First-principles data

MS2 run on GaTaO4 (space group Cmmm), +1% uniaxial strain along [010] finished: volume = 11.0 Å³/atom
PBEsol run on sodium yttrium sulfide NaYS₂ (space group I4₁/amd, #141) finished: volume = 21.6 Å³/atom; vs experiment: NaYS2 (R-3m): volume = 22.49 Å³/atom (302 K, diffraction)
r²SCAN run on NaLiRaSnSe₄ (space group I4̄, #82) finished: volume = 29.5 Å³/atom
LDA run on strontium ruthenium nitride Sr₂RuN₂ (space group I4/mmm, #139) finished: volume = 18.0 Å³/atom
PBEsol run on Ag₂CuSiTe₄ (space group I4̄2m, #121), +3% uniaxial strain along [001] finished: volume = 27.9 Å³/atom
vdW-DF3-opt1 run on Sr2SnSe3 (space group P-3m1) finished: volume = 28.9 Å³/atom
revTPSS run on Cd₂MgSeTe₂ (space group P3m1, #156) finished: volume = 32.5 Å³/atom
PBEsol run on Mg₂Sc₂MoWO₈ (space group C2/m, #12), at 15 GPa (remark: not the ground state) finished: volume = 10.5 Å³/atom